Computed values

LDA run on ordered Ga0.4Al0.6As in Imm2, (100) facet, d_slab = 6.1 Å finished: computed energy gap = 0.32 eV
r2SCAN run on 1T-PtSe2 in P-3m1, 2D sheet, thickness of 3 layers (remark: doubtful: so small a gap may close between the k-points) finished: computed energy gap = 0.02 eV [expt.: PtSe2 (P-3m1): band gap = 0.2 eV (film, 4 layers, 77 K, scanning tunnelling spectroscopy)]
PBE run on InVSe4 in P2/m finished: computed energy gap = 0.00 eV
HSE06 run on ordered Sb2Se1.5S1.5 in P2/m, 2D sheet, layer number N = 1 finished: computed energy gap = 1.07 eV [expt.: Sb2Se1.5S1.5 (alloy, Pnma): band gap = 1.33 eV (nanostructure, optical absorption)]